## monoclinic CsTaCl6 (cesium hexachlorotantalate) (C2/m, No. 12)
r²SCAN results
volume: 33 Å³/atom

## orthorhombic Al11InP2Sb10 (Amm2, No. 38)
r²SCAN results
volume: 28 Å³/atom

## hexagonal intermetallic ScCo2 (P63/mmc, No. 194)
PBEsol results
volume: 13 Å³/atom
observed: ScCo2 (Fd-3m): volume = 13.63 Å³/atom (diffraction)

## monoclinic In3Au6BiSb2 (indium gold bismuth antimonide) (Cm, No. 8)
PBEsol results
volume: 23 Å³/atom